Computed values

We ran B3LYP on TlInS2-III (space group P63/mmc) (+2% biaxial strain in the (11-20) plane) and found that its calculated smallest direct gap is 2.413 eV. Experiment gives unstrained TlInS2 (monoclinic layered, C2/c) a smallest direct gap of 2.28 eV (300 K, optical measurements).